Calculated properties

We ran DFT (LDA) on Co2Si (dicobalt silicide) in Pnma, orthorhombic and found that its density of states within about 0.4 eV of the Fermi level is 1.004 states/eV per atom, its spin polarisation near the Fermi level is -4.50 % and its largest spin moment on one atom is 0.209 μB.

When TiTaSi2 in R-3m, rhombohedral is calculated with DFT (r2SCAN), the density of states within about 0.2 eV of the Fermi level is 0.553 states/eV per atom and the mean Fermi velocity is 4.442 10⁵ m/s.

When TiSiC2 in R3m, rhombohedral is calculated with MACE-MPA-0 (machine-learned potential), the elastic constant C44 is 57.38 GPa, the Poisson's ratio (Hill average) is 0.333, the longitudinal speed of sound in a polycrystal is 8.214 km/s, the transverse speed of sound in a polycrystal is 4.107 km/s and the elastic Debye temperature is 602.7 K.

We ran DFT (PBEsol) on cuprite (copper(I) oxide) and found that its elastic constant C44 is 3.23 GPa, its Poisson's ratio (Hill average) is 0.482, its longitudinal speed of sound in a polycrystal is 4.705 km/s, its transverse speed of sound in a polycrystal is 0.869 km/s and its elastic Debye temperature is 127.3 K. When Cu2O (Pn-3m) is measured, the C44 is 12.1 GPa (pulse-echo), the Poisson's ratio is 0.453 (Cu2O type, 293 K, Hill average from single-crystal elastic constants, ultrasonic pulse), the longitudinal speed of sound is 4.5 km/s (single crystal) and the Debye temperature is 182 K (298 K, from Debye-Waller factor, using heavy-atom mass only, X-ray diffraction).

We ran DFT (PBE) on Cs2SnI6 (cesium hexaiodostannate) in Fm-3m, cubic and found that its Poisson's ratio (Hill average) is 0.288, its longitudinal speed of sound in a polycrystal is 1.627 km/s, its transverse speed of sound in a polycrystal is 0.888 km/s and its elastic Debye temperature is 80.78 K.

We ran PW91 on PbSrSn2O6 in Fm-3m and found that its shear modulus (Hill average) is 86.18 GPa, its Young's modulus (Hill average) is 217.2 GPa, its elastic constant C11 is 279.8 GPa, its elastic constant C12 is 86.13 GPa and its elastic constant C44 is 79.73 GPa.

When Ru3PdSi4 in Amm2, orthorhombic is calculated with MACE-MPA-0 (machine-learned potential), the formation energy is -0.47 eV/atom.

When SnSi2O6 in C2 (+1.5% uniaxial strain along [100]) is calculated with DFT (PBEsol), the calculated band gap is 3.33 eV.

When CdSnS2 in P4mm, tetragonal (0.5 GPa) is calculated with rev-vdW-DF2, the lattice constant a is 5.016 Å, the lattice constant c is 3.793 Å, the density is 5.137 g/cm³, the mean distance to the nearest neighbour is 2.643 Å, the shortest distance from Cd to its first shell of neighbours is 2.586 Å and the longest distance from Cd to its first shell of neighbours is 2.586 Å.

When GaN (gallium nitride) is calculated with PBE+D3, the volume is 12.0 Å³/atom. In the lab, GaN (P63mc) shows a volume of 11.52 Å³/atom (diffraction).

When scheelite-type strontium tungstate (5 GPa) is calculated with HSE06@PBE, the calculated smallest direct gap is 6.340 eV.

When Zr4Ti3N7 in C2/m is calculated with DFT (PBEsol), the density of states within about 0.4 eV of the Fermi level is 0.368 states/eV per atom.

When Cu2HfYSi4 in P4mm, tetragonal is calculated with DFT (PBEsol), the density is 6.547 g/cm³, the mean distance to the nearest neighbour is 2.539 Å, the lattice constant a is 3.721 Å, the lattice constant c is 9.284 Å and the mean distance from the Hf site to its 12 nearest neighbours is 2.804 Å.

We ran HSE06@PBE on In2AgLiSe4 in I-4, tetragonal and found that its calculated band gap is 1.69 eV.

When Al3Ga2P3As2 in Cm, monoclinic ((100) plane strained biaxially by -1.5%) is calculated with DFT (PBE), the volume is 21.5 Å³/atom.

We ran hybrid DFT (HSE06) on Cd2SSe in P3m1, trigonal and found that its calculated smallest direct gap is 1.759 eV.

When Zr2SiGeO8 in Pmmm, orthorhombic ((010) plane strained biaxially by -1%) is calculated with PET-MAD-S 1.6+D3(BJ) (machine-learned potential), the energy relative to the unstrained cell is 4.228 meV/atom and the mean in-plane stress, positive in tension is -6.445 GPa.

We ran SevenNet-0 (machine-learned potential) on Zr2Pb3S7 in I4/mmm, tetragonal (remark: without LO-TO splitting) and found that its highest zone-center phonon is 361 cm-1.

We ran GLLB-SC on trigonal Se in P3221 (-0.8% uniaxial strain along [11-20]) and found that its calculated smallest direct gap is 0.920 eV. Measurements on unstrained Se (P3221) find a smallest direct gap of 1.95 eV (at an unstated temperature).

When calcite-type chromium borate is calculated with MACE-MPA-0 (machine-learned potential), the volume is 9.0 Å³/atom. Experimentally, it has a volume of 8.59 Å³/atom (diffraction).

We ran DFT (PBEsol) on GeSi3O8 in P-4 (remark: doubtful) and found that its hole mass (harmonic mean over directions) is 5.601 m_e.

When ZnCdSSe in P3m1, trigonal is calculated with Stillinger-Weber (force field), the shear modulus (Hill average) is 35.10 GPa, the Young's modulus (Hill average) is 90.00 GPa, the elastic constant C11 is 115.8 GPa, the elastic constant C12 is 48.40 GPa, the elastic constant C13 is 41.56 GPa and the elastic constant C33 is 125.1 GPa.

When NiCr3O7 in R-3 is calculated with PBE+U, the lattice constant a is 7.732 Å and the lattice constant c is 14.68 Å.

We ran DFT (PBE) on a sheet of Co2Cl3Br3 (remark: doubtful) and found that its electron affinity is 5.57 eV.

We ran r2SCAN+D4 on BiLi5O in F-43m, cubic (8 GPa) and found that its electron effective mass is 0.15 m_e.

When Cd4GeSiO8 in P3m1, trigonal is calculated with DFT (PBEsol), the density is 5.940 g/cm³, the mean distance to the nearest neighbour is 1.882 Å, the lattice constant a is 6.448 Å, the lattice constant c is 5.266 Å and the mean distance from the Cd site to its 6 nearest neighbours is 2.333 Å.

When MoN in P63/mmc (+1.6% biaxial strain in the (0001) plane, other dimensions held) is calculated with DFT (PBEsol), the density of states within about 0.2 eV of the Fermi level is 0.399 states/eV per atom, the energy relative to the unstrained cell is 12.96 meV/atom and the mean in-plane stress, positive in tension is 12.74 GPa.

We ran DFT (PBEsol) on gamma′-Fe4C in Pm-3m and found that its volume is 10.3 Å³/atom.

We ran MACE-MPA-0 (machine-learned potential) on Co4WTi in F-43m, cubic and found that its shear modulus (Hill average) is 80.85 GPa, its Young's modulus (Hill average) is 214.8 GPa, its elastic constant C11 is 299.8 GPa, its elastic constant C12 is 162.9 GPa, its elastic constant C44 is 90.37 GPa and its Poisson's ratio (Hill average) is 0.328.

When TiTaNbCo9 in P4mm (-0.8% biaxial strain in the (100) plane) is calculated with DFT (PBE), the density of states within about 0.4 eV of the Fermi level is 1.179 states/eV per atom, the energy relative to the unstrained cell is 1.903 meV/atom and the mean in-plane stress, positive in tension is -2.970 GPa.

When HfCo2Si2 in I4/mmm, tetragonal is calculated with LDA (VWN), the density of states within about 0.2 eV of the Fermi level is 0.508 states/eV per atom.

We ran PET-MAD-S 1.6 (machine-learned potential) on In5AlP2As4 in Pm (-2.4% biaxial strain in the (001) plane, other dimensions held) and found that its energy relative to the unstrained cell is 14.75 meV/atom and its mean in-plane stress, positive in tension is -3.902 GPa.